Calculated properties

Formula & Symmetry & Case & Theory & Remark & Result & experimental value \\
\hline
trigonal TiS2 (titanium disulphide) & P-3m1 & biaxially strained by +1.5% in the (0001) plane & PBE+D3(BJ) & - & volume 18.4 Å3/atom & unstrained TiS2 (P-3m1): volume = 19.14 Å³/atom (diffraction) \\
hexagonal AgCl (silver monochloride) & P63/mmc & - & HSE06+D3(BJ) & - & computed min. direct gap 2.873 eV & AgCl (Fm-3m): smallest direct gap = 5.15 eV (single crystal, direct transition at zone centre) \\
rock-salt vanadium(III) nitride & Fm-3m & - & PET-MAD-S 1.6 (machine-learned potential) & - & volume 8.6 Å3/atom & volume = 8.79 Å³/atom (diffraction) \\
AlBN2 & P-4m2 & -3.6% biaxial strain in the (001) plane & r²SCAN & - & electron band mass 0.50 m_0 & - \\
RbCuGaN2 & P-4m2 & on the lattice of RbCuAlN2 & LDA & - & near-Fermi-level density of states (DOS, window half-width ≈ 0.2 eV) 0.272 states/eV per atom; spin polarization around the Fermi energy -22.18 %; highest spin moment of any atom 0.355 μ_B & - \\
TiVO4 & Pc & - & PET-OMat-S (machine-learned potential) & - & volume 10.6 Å3/atom & - \\
Ge2As2Te5 & P-3m1 & -3% biaxial strain in the (0001) plane & rev-vdW-DF2 & - & (0001) out-of-plane strain 3.514 % & - \\
monoclinic Ge3Sn3Si2 & Cm & at 1.5 GPa & PBE & - & lattice parameter along the a axis 10.45 angstrom; lattice parameter b 4.224 angstrom; unit cell dimension c 10.19 angstrom; density ρ 4.654 g/cc; avg. NN distance rNN 2.503 angstrom; shortest Sn nearest-neighbour distance 2.584 angstrom & - \\
InS (indium(II) sulfide) & - & 2D slab, under an in-plane biaxial strain of -1% & PW91 & - & EA 3.72 eV & - \\
rhombohedral TlYS2 & R-3m & - & PBE & - & computed band gap 1.48 eV & - \\
rock-salt EuS & Fm-3m & -0.8% uniaxial strain along [111] & PBEsol & doubtful & near-Fermi-level density of states (DOS, window half-width ≈ 0.2 eV) 0.713 states/eV per atom; spin polarization around the Fermi energy 82.23 % & - \\
Li7NbO6 & R3 & +2% biaxial strain in the (10-10) plane & HSE06@PBE & - & computed min. direct gap 6.029 eV & - \\
orthorhombic CaAl2HfO6 & Imm2 & - & revPBE & - & reciprocal of the direction-averaged inverse hole effective mass 1.201 m_0 & - \\
tetragonal LiFeF4 & I41/amd & at 2.5 GPa & mBJ & not the ground state; doubtful & reciprocal of the direction-averaged inverse hole effective mass 2.861 m_0 & - \\
B3 beryllium selenide & - & -3.6% uniaxial deformation along [111] & PBE+D3(BJ) & - & E_strained − E_unstrained 11.70 meV per atom; axial stress under uniaxial loading (tensile positive) -6.218 GPa & - \\
Mn2CrO4 & Cc & - & PBE+U & - & volume 11.5 Å3/atom & - \\
orthorhombic Ga2AlP3 & Imm2 & - & HSE06@PBE & - & computed band gap 2.33 eV & - \\
tetragonal LiScFe2O4 & P4/mmm & at 4 GPa & PBE & - & net spin moment 0.67 μ_B/atom & - \\
orthorhombic RuVO4 & Cmmm & biaxially strained by +1% in the (001) plane & PBEsol+U & - & volume 10.1 Å3/atom & - \\
tetragonal Cu2HgHfS4 & I-42m & - & PBE & - & Debye temperature from elastic wave velocities 199.0 K & - \\
cubic MoSTe & F-43m & - & PBE & - & density ρ 6.178 g/cc; avg. NN distance rNN 2.532 angstrom; lattice parameter along the a axis 10.32 angstrom; mean distance between the molybdenum site and the 3 closest atoms 2.366 angstrom & - \\
hexagonal iron monoselenide & P63/mmc & - & PBE+D2 & - & near-Fermi-level density of states (DOS, window half-width ≈ 0.2 eV) 1.092 states/eV per atom; spin polarization around the Fermi energy -38.91 %; highest spin moment of any atom 2.168 μ_B & - \\
tetragonal Pb2NbTiO6 & P4/mmm & +3% uniaxial deformation along [110] & PBE & - & lattice parameter along the a axis 4.065 angstrom; unit cell dimension c 8.009 angstrom; density ρ 8.178 g/cc; avg. NN distance rNN 2.161 angstrom; shortest O nearest-neighbour distance 1.989 angstrom; longest O bond length in the first coordination shell 2.032 angstrom & - \\
hexagonal Ni2Pd & P-6m2 & - & SevenNet-l3i5 (machine-learned potential) & - & isotropic shear modulus μ (Hill approximation) 60.76 GPa; VRH Young's modulus 165.1 GPa; C11 268.6 GPa; C12 164.1 GPa; C13 136.8 GPa; C33 343.1 GPa & - \\
monoclinic Hf2ZrC3 & P21/m & - & MACE-MPA-0 (machine-learned potential) & - & formation energy -0.98 eV atom⁻¹ & - \\
Pb2TiSnO6 & Pmm2 & +1.5% biaxial strain in the (010) plane, other dimensions held & vdW-DF-cx & - & computed min. direct gap 1.519 eV & - \\
trigonal WMoS2Te2 & P3m1 & - & PBE+D3(BJ) & - & volume 20.6 Å3/atom & - \\
tetragonal Cd3F2Br4 & I4/mmm & - & LDA & doubtful & reciprocal of the direction-averaged inverse hole effective mass 1.344 m_0 & - \\
SrHfMoO6 & F-43m & - & PBE & doubtful & electron band mass 0.46 m_0 & - \\
Ga4Sb3P & P-43m & - & PBE & - & volume 27.5 Å3/atom & - \\
rhombohedral CaHfAs2 & R-3m & biaxially strained by -0.5% in the (0001) plane & MACE-MPA-0 (machine-learned potential) & - & volume 22.8 Å3/atom & - \\
rhombohedral Fe3Co3B4O12 & R3 & - & r²SCAN & - & net spin moment 0.14 μ_B/atom & - \\